Calculated properties

compound & space group & case & theory & remark & result & lab value \\
\hline
beta-lithium orthotantalate & - & pressure: 10 GPa & r²SCAN & - & lattice parameter a 8.231 angstrom; unit cell dimension b 8.249 angstrom; c-axis lattice parameter 9.094 angstrom; theoretical density 6.434 g/cc; average distance from each atom to its closest neighbor 1.943 angstrom; shortest O nearest-neighbour distance 1.872 angstrom & Li3TaO4 (C2/c): a = 8.508, b = 8.516, c = 9.338 Å (diffraction, on the paper's own axes) \\
In7GaSb5As3 & P3m1 & at 2 GPa & r²SCAN & - & lattice parameter a 4.415 angstrom; c-axis lattice parameter 29.19 angstrom; theoretical density 5.753 g/cc; average distance from each atom to its closest neighbor 2.681 angstrom; shortest Ga nearest-neighbour distance 2.629 angstrom; longest Ga bond length in the first coordination shell 2.644 angstrom & - \\
orthorhombic AuS₂Cl & C222₁ & -0.5% [100] uniaxial strain & HSE06+D3 & - & lattice parameter a 8.172 angstrom; unit cell dimension b 10.95 angstrom; c-axis lattice parameter 4.501 angstrom; theoretical density 4.892 g/cc; average distance from each atom to its closest neighbor 2.154 angstrom; shortest Au nearest-neighbour distance 2.333 angstrom & - \\
1T-niobium disulfide & P3̄m1 & pressure: 1.5 GPa & r2SCAN+D3(BJ) & - & lattice parameter a 3.350 angstrom; c-axis lattice parameter 5.758 angstrom; theoretical density 4.658 g/cc; average distance from each atom to its closest neighbor 2.466 angstrom; shortest S nearest-neighbour distance 2.466 angstrom; longest S bond length in the first coordination shell 2.466 angstrom & NbS2 (P-3m1): a = 3.42, c = 5.938 Å (film, 293 K, synchrotron powder XRD); NbS2 (rhombohedral, R3m) at ambient pressure: density = 4.4 g/cm³ (298 K) \\
tetragonal MnPt₆In & P4/mmm & - & r²SCAN & - & lattice parameter a 3.968 angstrom; c-axis lattice parameter 7.931 angstrom; theoretical density 17.82 g/cc; average distance from each atom to its closest neighbor 2.770 angstrom; shortest Pt nearest-neighbour distance 2.758 angstrom; longest Pt bond length in the first coordination shell 2.853 angstrom & - \\
N & R-3c & - & HSE06+D3 & doubtful: two programs disagree under rev-vdW-DF2 & lattice parameter a 9.503 angstrom; c-axis lattice parameter 12.91 angstrom & - \\
rhombohedral TlCrF₆ & R3̄ & - & GGA-PBEsol & - & lattice parameter a 5.147 angstrom; c-axis lattice parameter 14.19 angstrom; theoretical density 5.669 g/cc; average distance from each atom to its closest neighbor 1.930 angstrom & - \\
tetragonal Zn₇CuO₈ & P4/mmm & under biaxial strain of +2% in the (110) plane & r²SCAN & - & lattice parameter a 4.279 angstrom; c-axis lattice parameter 8.635 angstrom; theoretical density 6.823 g/cc; average distance from each atom to its closest neighbor 2.139 angstrom; shortest Cu nearest-neighbour distance 2.138 angstrom; longest Cu bond length in the first coordination shell 2.140 angstrom & - \\
La5SbBi4 & I4/m & +1% uniaxial strain along [001] & r²SCAN & - & lattice parameter a 10.48 angstrom; c-axis lattice parameter 6.704 angstrom; theoretical density 7.447 g/cc; average distance from each atom to its closest neighbor 3.298 angstrom; shortest La nearest-neighbour distance 3.283 angstrom; longest La bond length in the first coordination shell 3.352 angstrom & - \\
monoclinic BaSb₃ & P2₁/c & under biaxial strain of -1.2% in the (001) plane & HSE & - & lattice parameter a 7.033 angstrom; unit cell dimension b 8.146 angstrom; c-axis lattice parameter 10.47 angstrom; theoretical density 5.742 g/cc; average distance from each atom to its closest neighbor 3.002 angstrom; shortest Ba nearest-neighbour distance 3.560 angstrom & - \\
MnB2GeO6 & R-3 & spins ferromagnetic & r²SCAN & - & lattice parameter a 4.629 angstrom; c-axis lattice parameter 14.81 angstrom; theoretical density 4.444 g/cc; average distance from each atom to its closest neighbor 1.511 angstrom & - \\
monoclinic Nb₂Co₇ & C2/m & pressure: 5 GPa & GGA-PBEsol & - & lattice parameter a 4.480 angstrom; unit cell dimension b 7.905 angstrom; c-axis lattice parameter 6.021 angstrom; theoretical density 9.711 g/cc; average distance from each atom to its closest neighbor 2.352 angstrom; shortest Nb nearest-neighbour distance 2.616 angstrom & Nb2Co7 (C2/m): a = 4.587, b = 8.151, c = 6.222 Å (synchrotron powder X-ray diffraction, on the paper's own axes) \\
trigonal Cu₄In₃Sn₃ & P3m1 & - & r²SCAN & - & lattice parameter a 4.293 angstrom; c-axis lattice parameter 12.61 angstrom; theoretical density 7.879 g/cc; average distance from each atom to its closest neighbor 2.616 angstrom & - \\
monoclinic Cs₂RbKCd₄P₄ & C2/m & under biaxial strain of -1% in the (010) plane & r²SCAN & - & lattice parameter a 22.96 angstrom; unit cell dimension b 4.444 angstrom; c-axis lattice parameter 7.583 angstrom; theoretical density 4.383 g/cc; average distance from each atom to its closest neighbor 2.920 angstrom; shortest Cd nearest-neighbour distance 2.531 angstrom & - \\
monoclinic FeSeO & P2₁/c & - & HSE & - & lattice parameter a 5.334 angstrom; unit cell dimension b 5.237 angstrom; c-axis lattice parameter 5.351 angstrom; theoretical density 6.894 g/cc; average distance from each atom to its closest neighbor 1.909 angstrom; lattice angle β of the conventional cell 103.6 deg & - \\
trigonal Pt₂In₃ & P3̄m1 & -1.5% [0001] uniaxial strain & r²SCAN & - & lattice parameter a 4.595 angstrom; c-axis lattice parameter 5.501 angstrom; theoretical density 12.12 g/cc; average distance from each atom to its closest neighbor 2.716 angstrom; shortest Pt nearest-neighbour distance 2.695 angstrom; longest Pt bond length in the first coordination shell 3.190 angstrom & unstrained Pt2In3 (D5_13, P-3m1): a = 4.53, c = 5.51 Å \\